DFT results

At the SG4 level, Sr$_{2}$Ni$_{2}$SnSi$_{3}$ (space group Cm, monoclinic) (under uniaxial strain of -1.5% in the [100] direction) shows an electronic DOS in a window of about ±0.4 eV centered on the Fermi energy of 0.452 states/eV per atom.

According to HSE06 hybrid DFT, Mn$_{2}$Ga$_{5}$ (space group P4/mbm, tetragonal) (-3% isotropic strain within the (001) plane) has an electronic DOS in a window of about ±0.4 eV centered on the Fermi energy of 0.335 states/eV per atom, a spin polarisation near the Fermi level of -14.14 % and a largest atomic spin magnetic moment of 3.575 Bohr magnetons. In the lab, unstrained Mn2Ga5 (P4/mbm) shows an ordered moment of 1.777 μB (for Mn, neutron diffraction).

According to DFT (PBEsol), Ba3Ag3Cd2InGe6 (space group F222) has an electronic DOS in a window of about ±0.4 eV centered on the Fermi energy of 0.267 states/eV per atom.

At the HSE06+D3(BJ) level, SnMo$_{3}$S$_{6}$Te$_{2}$ (space group P3m1, trigonal) shows an electronic DOS in a window of about ±0.4 eV centered on the Fermi energy of 0.051 states/eV per atom.

At the optPBE-vdW level, Nb$_{3}$Cr$_{5}$C$_{4}$ (space group P4mm, tetragonal) (without spin polarization) shows an electronic DOS in a window of about ±0.4 eV centered on the Fermi energy of 0.716 states/eV per atom.

According to r2SCAN meta-GGA, TaWN$_{2}$ (space group P-3m1, trigonal) has an electronic DOS in a window of about ±0.4 eV centered on the Fermi energy of 0.347 states/eV per atom.

At the TASK level, WO2 (space group Pbcn) (on the lattice of TiO2) shows an electronic DOS in a window of about ±0.4 eV centered on the Fermi energy of 0.231 states/eV per atom.

According to DFT (PBEsol), Ba2TlSbO6 (space group P4/mmm) (P4/mmm order with 67% unlike pairs) has an electronic DOS in a window of about ±0.4 eV centered on the Fermi energy of 0.108 states/eV per atom and a relative energy E$_{rel}$ (reference: Fm-3m ordering) of 12.35 meV atom⁻¹.